Computed values

Crystal & Symmetry & Case & Functional & Remark & Result & measured \\
\hline
Co$_3$PdTe$_8$ & C2/m & - & PET-OMat-S (machine-learned potential) & without LO-TO splitting & maximum zone-center phonon frequency (no LO-TO splitting) 225 cm⁻¹ & - \\
WHfS2Te2 & P-3m1 & -1.5% biaxial strain in the (0001) plane, other dimensions held & HSE06+D3(BJ) & - & DOS near E$_F$ (about ±0.4 eV) 0.331 states/eV per atom & - \\
BaPtSi3 & I4mm & -4.5% biaxial strain in the (001) plane & DFT-PBEsol & - & mean atomic volume 18.1 Å3/atom & - \\
Ca$_4$H$_6$BrCl & C2/m & -1.5% strain applied along the [010] axis & AM05 & - & electron effective mass m* 0.69 m_e & - \\
LiCN & Pnma & +3.6% shear strain between [001] and [010] & DFT-HSE06 & doubtful: two programs disagree under PBEsol & direction-averaged hole mass m$_h$ (harmonic mean) 4.568 m_e & - \\
CaGeSeO$_6$ & P312 & - & DFT-PBEsol & without LO-TO splitting & maximum zone-center phonon frequency (no LO-TO splitting) 711 cm⁻¹ & - \\
CrPt & Pmma & biaxially strained by -3% in the (001) plane & WC & - & DOS near E$_F$ (about ±0.4 eV) 0.925 states/eV per atom; largest local magnetic moment (spin contribution) 1.835 Bohr magnetons & unstrained CrPt (CuAu (L1_0) type, P4/mmm): ordered moment 2.24 μB (for Cr, 298 K, neutron diffraction) \\
Sn$_2$TiPbO$_6$ & P4mm & - & MACE-MPA-0 (machine-learned potential) & doubtful: it relaxed to a cell whose proportions differ from the given one's by over 8% & lowest optical-branch frequency at the BZ center (negative for an imaginary mode) -62.81 cm⁻¹ & - \\
MgMo$_5$Te$_8$ & F$\bar{4}$3m & - & AM05 & - & enthalpy of formation 0.14 eV/atom & - \\
CuNb2O6 & C2/m & - & PET-OMat-S (machine-learned potential) & not the ground state & mean atomic volume 12.7 Å3/atom & CuNb2O6 (Pbcn): volume 11.26 Å³/atom (diffraction) \\
KCu$_4$S$_3$ & P4/mmm & biaxially strained by +1% in the (001) plane & MACE-MPA-0 (machine-learned potential) & - & mean atomic volume 18.1 Å3/atom & - \\
K2Cu2TiSe4 & C222 & - & DFT-HSE06 & - & enthalpy of formation -1.12 eV/atom & - \\
Pt$_4$Au$_3$Sn & I4/mmm & - & DFT-HSE06 & - & DOS near E$_F$ (about ±0.2 eV) 0.273 states/eV per atom & - \\
Si2CN4 & Aea2 & - & DFT-HSE06 & - & mean atomic volume 13.2 Å3/atom & - \\
Nb$_2$ZrSe$_6$ & C2/m & - & rVV10 & - & enthalpy of formation -0.92 eV/atom & - \\
BaSrZrTiO$_6$ & P4mm & - & DFT-HSE06 & - & calculated VBM–CBM gap 3.30 eV & - \\